First-principles data

GW (G0W0@PBE) predicts that CaGeHgSe$_{3}$ in P$\bar{6}$ has a calculated smallest direct gap of 2.233 eV. PBEsol predicts that a two-dimensional structure of TlI (thallium iodide) (ε$_{biax}$ = +1% in plane) has a calculated smallest direct gap of 2.581 eV. When Al0.75Ga0.25N (alloy, wurtzite, P63mc) is measured, the band gap is 5.25 eV (film, 300 K, deep-UV photoluminescence). PBEsol predicts that Al$_{3}$GaN$_{4}$ in P$\bar{4}$3m (+2% biaxial strain parallel to (001)) has a calculated smallest direct gap of 3.010 eV. HSE06 gives a two-dimensional structure of Sb$_{2}$OS$_{2}$ (antimony oxysulfide) a calculated smallest direct gap of 2.784 eV. HSE06@PBE gives As$_{2}$GaIn$_{3}$P$_{2}$ in Amm2 (external pressure of 1 GPa) a calculated smallest direct gap of 0.883 eV. r²SCAN predicts that Ge3SSeTe in P3m1 (on the lattice of Sn3SSeTe) has a calculated smallest direct gap of 1.095 eV. PBE gives AsIn$_{3}$P$_{2}$ in P3m1 (+1.5% biaxial strain parallel to (0001)) a calculated smallest direct gap of 0.285 eV. HSE06 predicts that CsI$_{6}$Pb$_{2}$Rb in P4/mmm has a calculated smallest direct gap of 1.867 eV. PBEsol predicts that MoSn$_{2}$ in P6$_{2}$22 (+0.8% biaxial strain parallel to (0001)) has a calculated smallest direct gap of 0.290 eV. mBJ predicts that P$_{4}$Si$_{3}$ in P6$_{3}$/m has a calculated smallest direct gap of 0.476 eV. In the lab, unstrained BaTiO3 (Pm-3m) shows a band gap of 3.41 eV (thermal gap from high-temperature equilibrium conductivity (above 600 C), conductivity minimum vs PO2). LAK predicts that cubic barium titanate in Pm$\bar{3}$m (+2% biaxial strain parallel to (001)) has a calculated smallest direct gap of 2.334 eV. HSE06@PBE gives TeI2 in P42/mnm a calculated smallest direct gap of 1.367 eV.